We ran r2SCAN meta-GGA on tetragonal Pt7CoMn8 [#139] and found that its density is 13.44 g/cm³, its cohesive energy per atom is 5.05 eV atom⁻¹ and its electronic density of states at the Fermi level N(E_F) is 0.30 per eV per atom. When orthorhombic Hf2Si2SbAs [#51] is calculated with r2SCAN meta-GGA, the density is 8.98 g/cm³, the ΔE vs. competing phases is 65 meV per atom, the cohesive energy per atom is 5.18 eV atom⁻¹ and the electronic density of states at the Fermi level N(E_F) is 0.32 per eV per atom. When monoclinic NaBC7 [#6] is calculated with r2SCAN meta-GGA, the formation energy per atom is -0.07 eV atom⁻¹. We ran r2SCAN meta-GGA on orthorhombic MgSmCsSe3 [#63] (remark: 4f moments left out) and found that its net magnetization is 0.00 Bohr magnetons per atom. We ran r2SCAN+rVV10 on CuPo [P63mc] and found that its net magnetization is 0.00 Bohr magnetons per atom. We ran the study of a defect (r2SCAN+rVV10, against HSE06's band edges) on the N_Te defect in tetragonal Cd4Te2SeS [#121] and found that its E_form (mid-gap Fermi level, growth conditions favoring the defect) is 2.78 eV. We ran r2SCAN meta-GGA on tetragonal RuTi4O10 [#136] and found that its density is 4.78 g/cm³, its ΔE vs. competing phases is 40 meV per atom and its cohesive energy per atom is 6.42 eV atom⁻¹. We ran r2SCAN meta-GGA on tetragonal Zr3Si2 [#127] and found that its volume is 18.7 Å3/atom. We ran RPBE on orthorhombic Sn2Ta (011) [#70] (slab: large) and found that its RPBE ΔE_ads(*O) is -1.43 eV. We ran an optimally tuned hybrid (PBE-based, with a spin-orbit correction) on monoclinic NbK3TeS3 [#6] and found that its theoretical difference between the minimum direct gap and the fundamental gap with the optimally tuned hybrid functional is 0.00 eV. When tetragonal AlCoLa [#129] is calculated with r2SCAN meta-GGA, the density is 6.01 g/cm³, the ΔE vs. competing phases is 136 meV per atom and the cohesive energy per atom is 4.32 eV atom⁻¹. When monoclinic Pt2SrBaO6 [#14] is calculated with a learned potential, on slabs that it relaxed and DFT didn't, the ⟨γ⟩_Wulff (MLIP-relaxed slabs, not DFT-relaxed) is 0.89 J m-2, the relative area of the predominant {hkl} family on the equilibrium crystal shape (ECS), from MLIP-optimized slabs without DFT reoptimization is 28 %, the equilibrium crystal shape (ECS) flatness (slabs relaxed by ML potential, not DFT) is 1.08, the equilibrium crystal shape (ECS) elongation from MLFF-relaxed slabs without DFT relaxation is 3.01 and the Wulff shape sphericity (MLIP-relaxed slabs, no DFT relaxation) is 0.80. When cubic ReW3Zr2 (210) [#212] is calculated with r2SCAN meta-GGA, the work function φ is 3.69 eV. When tetragonal NbRu2Ge [#139] is calculated with r2SCAN-L, the formation energy per atom is -0.32 eV atom⁻¹. We ran r2SCAN meta-GGA on hexagonal AlPtFe [#194] and found that its formation energy per atom is -0.60 eV atom⁻¹. We ran an estimate of Ce³⁺'s light (PBEsol ΔSCF and a learned potential's force constants) on LaYB2O6 [P-1] and found that its estimated Stokes shift of the Ce³⁺ emission is 0.16 eV and its estimated FWHM of each of the two Ce³⁺ emission bands at 300 K is 176 meV. We ran r2SCAN meta-GGA on orthorhombic Zr2Ge3 [#59] and found that its elastic shear modulus is 75 GPa and its Young's modulus E is 187 GPa. We ran r2SCAN meta-GGA on tetragonal NbLuO4 [#141] and found that its density is 6.55 g/cm³, its ΔE vs. competing phases is 135 meV per atom and its cohesive energy per atom is 6.98 eV atom⁻¹. We ran r2SCAN meta-GGA on the (001) surface of Hf3ZrO6 [Cmm2] and found that its γ_surf is 1.53 J m-2. We ran r2SCAN+U on monoclinic Ge2V2O7 [#15] and found that its net magnetization is 0.00 Bohr magnetons per atom. When cubic TaGaBa2O6 [#225] is calculated with r2SCAN meta-GGA, the net magnetization is 0.00 Bohr magnetons per atom. We ran r2SCAN meta-GGA on K18Cd17As18 [P-6m2] (no spin) and found that its formation energy per atom is -0.51 eV atom⁻¹. When AlZr2SiTe2 [P-4m2] is calculated with r2SCAN meta-GGA, the formation energy per atom is -0.80 eV atom⁻¹. When orthorhombic Ba4Cu3O9C [#44] is calculated with r2SCAN+U, the density is 5.97 g/cm³.